Simulation summary

At the rev-vdW-DF2 level, ordered LaCr2Si0.5Ge1.5C [I4mm, tetragonal] shows a net spin moment of 0.38 μ_B/atom.
When P3N5 (amorphous) is measured, the optical gap is 5.1 eV (film, approximate value). At the HSE06 level, γ-phosphorus(V) nitride [Imm2, orthorhombic] (P = 16 GPa) shows a calculated energy band gap of 4.30 eV.
As measured, unstrained SiP (Cmc21) has a highest zone-centre phonon of 554 cm⁻¹ (polarised Raman). According to r2SCAN+D3(BJ), silicon monophosphide (SiP) [C2/m, monoclinic] (ε_[010] = +1.5%, uniaxial) (remark: without LO-TO splitting) has a highest-frequency Γ mode without LO–TO splitting of 553 cm^-1.
At the PET-MAD-S 1.6 (machine-learned potential) level, the Ba-Pd-Hg-In compound BaPdHgIn [R3m, rhombohedral] shows a frequency of the lowest Γ-point optical mode (negative values denote imaginary frequencies) of 49.08 cm^-1.
According to PBEsol, the Ta-Mo-W compound Ta3MoW4 [P4/mmm, tetragonal] has a cell volume per atom of 16.3 Å³ per atom.
Measurements on InSe (P-6m2) find a band gap of 1.31 eV (4 K, near-band-edge photoluminescence peak). According to HSE06+D3, ε-indium(II) selenide [P-6m2, hexagonal] has a calculated energy band gap of 1.23 eV.
At the v2-sregTM level, AgBSe2 [Cc, monoclinic] shows an average electron effective mass of 0.65 m0.
At the GW (G0W0@PBEsol) level, TiSiC2 [P-4m2, tetragonal] (ε_[001] = -1%, uniaxial) shows a calculated minimum vertical band gap of 0.829 eV.
At the N12 level, Na4OCl2 [I4/mmm, tetragonal] shows a frequency of the lowest Γ-point optical mode (negative values denote imaginary frequencies) of 51.28 cm^-1.
At the mBEEF level, ordered Na0.5Li0.5TaS2 [P-3m1, trigonal] (under biaxial strain of -1.5% in the (0001) plane, other dimensions fixed) shows a strain energy of 4.984 meV/atom and a direction-averaged in-plane stress σip (positive for tension) of -4.141 GPa.
At the r2SCAN+SOC level, the Nb-Pt-Cu-Ni compound Nb6Pt3CuNi2 [C2/m, monoclinic] (P = 10 GPa) shows a cell volume per atom of 14.6 Å³ per atom.
According to PBEsol, the Nb-Mo-Ru compound Nb4Mo3Ru [Pmmm, orthorhombic] has an electronic DOS in a window of about ±0.2 eV centered on the Fermi energy of 0.583 states/eV per atom, a Hill shear modulus of 98.77 GPa, an E_Hill of 260.5 GPa, a Poisson's ratio νH in the Hill approximation of 0.319, a longitudinal sound speed in the polycrystalline material of 6.151 km/s and an aggregate shear-wave velocity VS of 3.171 km/s.